Task: estimate the DFT-PBEsol result for Ti4Ag3AuCd8 [I4/mmm] (on the lattice of Ti4Ag3AuZn8).
Answer: density of states within about 0.4 eV of the Fermi level 0.952 states/eV per atom

Q: What does DFT-r2SCAN give for orthorhombic Cu1 Mo1 Ru1 W1 [Pmm2]?
A: The density of states within about 0.2 eV of the Fermi level is 0.709 states/eV per atom and the mean Fermi velocity is 4.169 10⁵ m/s.

Q: What does MACE-MPA-0 (machine-learned potential) give for cubic F6 In2 Mn1 Zn1 [Fm$\bar{3}$m]?
A: The bulk modulus is 67 GPa.

Task: estimate the DFT-HSE06 result for rhombohedral Cs3 F4 In1 [R3m].
Answer: volume 27 Å³ per atom

Q: What does r2SCAN+rVV10 give for monoclinic Mo1 Pd1 Te4 [Cm]?
A: The formation energy is -0.2 eV per atom.

Q: What does AM05 give for rock-salt gallium phosphide [Fm$\bar{3}$m]?
A: The volume is 16 Å³ per atom.
As measured, GaP (F-43m) has a volume of 20.24 Å³/atom (diffraction).

Q: What does DFT-HSE06 give for TaGe [Fm-3m]?
A: The elastic constant C44 is 38.24 GPa, the Poisson's ratio (Hill average) is 0.306, the longitudinal speed of sound in a polycrystal is 4.761 km/s, the transverse speed of sound in a polycrystal is 2.518 km/s and the elastic Debye temperature is 321.3 K.

Q: What does DFT-PBEsol give for hexagonal Ba1 Pd2 [P6/mmm]?
A: The lowest optical phonon at the zone centre (negative if imaginary) is 71.82 cm⁻¹.

Q: What does DFT-r2SCAN give for tetragonal Cu3 Pd2 Rh1 [P4/mmm]?
A: The net magnetic moment is 0.2 μB per atom.

Q: What does DFT-PBEsol give for orthorhombic Al1 As4 Ga6 Sb3 [Imm2]?
A: The formation energy is -0.2 eV per atom.

Q: What does DFT-HSE06 give for tetragonal Al1 Fe2 Ti1 [P4/mmm]?
A: The net magnetic moment is 0.0 μB per atom.
In the lab, Al1 Fe2 Ti1 (phase not stated) shows a saturation moment per atom of 0.0275 μB (4.2 K).

Task: estimate the DFT-r2SCAN result for tetragonal Cd1 Pb4 Te5 [I4/mmm] (-2% biaxial strain in the (001) plane).
Answer: volume 32 Å³ per atom

Q: What does SCAN give for orthorhombic Hf1 Ni4 Si4 V1 [Cmmm]?
A: The density of states within about 0.2 eV of the Fermi level is 0.647 states/eV per atom.

Task: estimate the DFT-HSE06 result for trigonal B1 In1 N2 [P3m1] (on the lattice of GaBN2).
Answer: computed smallest direct gap 2.801 eV and hole mass (harmonic mean over directions) 0.743 m_e

Q: What does DFT-r2SCAN give for orthorhombic Al1 Fe5 Ti6 [Immm] (remark: doubtful: it includes the strain energy of another functional's geometry)?
A: The formation energy is -0.2 eV per atom.

Q: What does PET-OMAD-S (machine-learned potential) give for NbRh [Pmma]?
A: The volume is 15 Å³ per atom.
Measurements on NbRh (P4/mmm) find a volume of 15.38 Å³/atom (diffraction).

Q: What does DFT-r2SCAN give for 27H-silicon carbide (+0.5% biaxial strain in the (0001) plane)?
A: The volume is 10 Å³ per atom.
In the lab, unstrained SiC (R3m) shows a volume of 10.33 Å³/atom (diffraction).

Task: estimate the AM05 result for orthorhombic Ba1 O6 Sr1 Zr2 [Imm2] (remark: doubtful).
Answer: hole mass (harmonic mean over directions) 2.387 m_e

Task: estimate the DFT (LDA) result for tetragonal As3 Cs1 Zn4 [P4/mmm].
Answer: density of states within about 0.2 eV of the Fermi level 0.064 states/eV per atom

Q: What does DFT-PBEsol give for orthorhombic B4 Co1 Fe7 [Amm2] (at 3 GPa)?
A: The density of states within about 0.4 eV of the Fermi level is 0.877 states/eV per atom, the spin polarisation near the Fermi level is -7.94 % and the largest spin moment on one atom is 1.804 μB.

Q: What does DFT-PBEsol give for SrPtPb6 [P4/mmm]?
A: The density of states within about 0.2 eV of the Fermi level is 0.507 states/eV per atom.

Q: What does r2SCAN+D3(BJ)-ATM give for rhombohedral Al2 N7 Sc3 Y2 [R3m]?
A: The volume is 11 Å³ per atom.

Task: estimate the DFT-HSE06 result for monoclinic C$_3$H$_6$MoN$_2$O$_6$ [P2$_1$/m] (remark: doubtful).
Answer: hole mass (harmonic mean over directions) 4.889 m_e

Q: What does RPA@r2SCAN give for Cu2Ag [I4/mmm]?
A: The formation energy is 0.1 eV per atom.

Task: estimate the DFT-r2SCAN result for Zr2TaNbGe2 [Immm] (-2.4% biaxial strain in the (001) plane).
Answer: longest distance from Zr to its first shell of neighbours 2.822 Å and strain normal to the (001) plane 1.290 %

Task: estimate the DFT-HSE06 result for HfMoSn2Se8 [C2/m] (-2.25% biaxial strain in the (010) plane).
Answer: largest spin moment on one atom 1.730 μB

Task: estimate the DFT (LDA) result for monoclinic Fe1 Zn13 [C2/m].
Answer: volume 13 Å³ per atom
In the lab, it shows a volume of 14.66 Å³/atom (293 K, diffraction).

Q: What does DFT-PBEsol give for monoclinic As1 Ga2 Sb1 [Cm] (Cm order with 54% unlike pairs)?
A: The energy relative to the P3m1 order is -5.721 meV/atom.

Task: estimate the HISS result for tetragonal Ag2 Mo1 Pt4 Ti1 [P$\bar{4}$m2].
Answer: computed band gap 0.0 eV

Q: What does SevenNet-0 (machine-learned potential) give for rhombohedral Ru1 Sc4 [R$\bar{3}$m]?
A: The bulk modulus is 69 GPa.

Task: estimate the DFT-r2SCAN result for Zn2Sn2P3Sb [C2].
Answer: formation energy -0.2 eV per atom

Q: What does rVV10 give for triclinic CH$_3$N$_3$O$_2$S [P$\bar{1}$] (+2% uniaxial strain along [001]) (remark: doubtful)?
A: The hole mass (harmonic mean over directions) is 4.722 m_e.